DFT results

With PBEsol, we obtain for AsIn4N2P in Cm, no. 8 a lattice parameter a of 6.644 Å, a cell parameter along the b axis of 3.837 Å, a c lattice constant of 13.12 Å, a ρ_calc of 5.977 g/cm³, an average distance from each atom to its closest neighbor of 2.304 Å and an average distance from As to its 4 nearest neighbors of 2.572 Å.
With HISS, we obtain for the (010) surface of InAuAs2 in C2/m (5.5 Å film) a theoretical E_gap of 0.00 eV.
With r²SCAN+D3(BJ)-ATM, we obtain for the AgLaOSe(100) surface in P4/nmm, no. 129 (film thickness 10.2 Å) an ionisation energy of 3.80 eV.
Calculations on the Nb3Pd(010) surface in Cmmm, no. 65 (film thickness 6.6 Å) with HSE06 yield a theoretical E_gap of 0.00 eV.
Calculations on the Au3Bi2Mg8(010) surface in Cmmm, no. 65 (film thickness 14.6 Å) with WC (remark: doubtful: it includes the strain energy of another functional's geometry) yield a surface energy of 0.69 J m-2.
Calculations on neutral antisite I on the Hf sublattice (I_Hf) in BrCs2HfI5 in I4mm, no. 107 (supercell of 36 atoms) with HSE06 (remark: doubtful) yield a theoretical widest gap in the density of states around EF of 1.028 eV.
With r²SCAN+rVV10, we obtain for the L21 GaNi2Ta(110) surface (film thickness 10.4 Å) a work function Φ of 4.63 eV.
Calculations on Pt8In in I4/mmm with r2SCAN yield an E_f of -0.19 eV per atom.
Calculations on HfZrN2O in I4mm with HSE06 yield a mixing energy relative to Hf2N2O and Zr2N2O in the I4/mmm structure of 0.566 meV per atom.
With MACE-MPA-0 (machine-learned potential), we obtain for the (110) surface of La4AgAl in P4/mmm (5.4 Å film) a surface energy of 0.65 J m-2.
Calculations on a Mg atom occupying an Ag lattice site (Mg_Ag) in AgCu8 in I4/mmm, no. 139 (1 out of 5) with PBEsol yield a ΔE_sub of -0.70 eV.
With MS-PBEl, we obtain for a neutral Hg interstitial in Fr2HgF6 in Fm-3m (36-atom cell) (remark: doubtful: the average over energy may be far from the value at the Fermi level itself, and can even change the other way) a D(E) averaged from about 0.4 eV below to about 0.4 eV above EF of 0.478 states/eV per atom.
With PBEsol, we obtain for a Re atom occupying a Mo lattice site (Re_Mo) (next to 6 S) in MoS3TeV in P-6m2, no. 187 (1 out of 6) (remark: doubtful: it includes the strain energy of another functional's geometry) a ΔE_sub of 1.20 eV.
With PBEsol, we obtain for S4SeZn5 in I-4, no. 82 an E_f of -0.79 eV per atom.
Calculations on Al2Ga3Sb5 in C2, no. 5 with HSE06 yield a theoretical E_gap of 1.35 eV. Experimentally, Al0.4Ga0.6Sb (alloy, F-43m) has a band gap of 1.16 eV (300 K, cast ingot, p-type 8.6e17 to 2.8e18 cm-3, optical).
With PBEsol, we obtain for the (110) surface of Ta2Pt in I4/mmm (9.9 Å film) a D(E) averaged from about 0.2 eV below to about 0.2 eV above EF of 1.046 states/eV per atom.
Calculations on CoCuInSb in Pmn2_1, no. 31 with HSE06 yield a theoretical E_gap of 0.00 eV.
With GFN1-xTB (tight binding), we obtain for PbTe in Cmcm an average volume per atom of 30.1 Å³/atom. Experiment gives PbTe (Fm-3m) a volume of 33.61 Å³/atom (298 K, diffraction).
Calculations on C substituting for O (site 3 of 4) in CaAl2O4 in P21/m (6.25% C) with r2SCAN yield a total spin moment per cell of 2 Bohr magnetons and a maximum local spin moment of 1.090 Bohr magnetons.
With r2SCAN, we obtain for the (110) surface of ZnSnBi2 in I-42d (6.9 Å film) an average distance from each atom to its closest neighbor of 2.774 Å, an extent of the slab's atomic coordinates along the surface normal of 5.191 Å and a minimum nearest-neighbour distance of 2.706 Å.
Calculations on Al4Ni3Ti in I4/mmm, no. 139 with MEAM (force field) (remark: doubtful: it relaxed to a cell whose proportions differ from the given one's by over 8%) yield an average volume per atom of 13.4 Å³/atom.
With r2SCAN, we obtain for the KNaO6Ru2(001) surface in C2/c, no. 15 (film thickness 13.7 Å) (remark: not the ground state) a net magnetic moment μ of 0.20 μ_B/atom.
With TM, we obtain for an As atom occupying a Si lattice site (As_Si) (site 6 of 6) in P2PdSi3 in P1, no. 1 (1 out of 18) a ΔE_sub of 1.02 eV.
With HSE06, we obtain for a Ta atom occupying a Nb lattice site (Ta_Nb) (6-fold site) in CaNb3O6 in Immm, no. 71 (1 out of 12) a D(E) averaged from about 0.4 eV below to about 0.4 eV above EF of 0.198 states/eV per atom.
With r²SCAN+rVV10, we obtain for an isolated sheet of CrISe in Pmmn, no. 59 (2-layer) a cleaving energy of 0.25 J m-2.
With r2SCAN, we obtain for AgGaZn2 in P4/mmm, no. 123 (remark: doubtful: the k-mesh, or the interpolation on it, may be too coarse) a D(E) averaged from about 0.4 eV below to about 0.4 eV above EF of 0.262 states/eV per atom.
With PBEsol, we obtain for the BiLuO4(001) surface in P2/c, no. 13 (film thickness 8.1 Å) a surface energy of 1.17 J m-2.
Calculations on Ag2AlCuSc4 in R-3m, no. 166 with PBEsol (remark: without LO-TO splitting) yield a top zone-centre optical mode of 283 cm^-1.
With PBEsol, we obtain for AuBr2Na in R-3m, no. 166 a lattice parameter a of 4.505 Å, a c lattice constant of 22.86 Å, a ρ_calc of 4.708 g/cm³, an average distance from each atom to its closest neighbor of 2.543 Å and an average distance from Na to its 6 nearest neighbors of 2.956 Å.
Calculations on Au3BaTl3 in Pmmn, no. 59 with PBEsol yield a D(E) averaged from about 0.4 eV below to about 0.4 eV above EF of 0.406 states/eV per atom and a highest zone-center phonon frequency of the computed cell of 118.6 cm^-1.
With r2SCAN, we obtain for CeGaNi in P-62m, no. 189 a D(E) averaged from about 0.4 eV below to about 0.4 eV above EF of 1.671 states/eV per atom.
With PBEsol, we obtain for a Br atom occupying an O lattice site (Br_O) in cubic MgO2 (1 out of 32) a ΔE_sub of 3.57 eV.